DFT results

mBEEF run on InS (Pnnm), substitutional Ir on the S site, substituted fraction x = 1/16 finished: computed widest band gap in the vicinity of the Fermi level = 1.144 eV, computed HOMO-LUMO energy gap ΔE_HL = 0.000 eV [experiment: undoped InS (Pnnm): band gap = 1.9 eV (single crystal, 300 K, optical measurements)]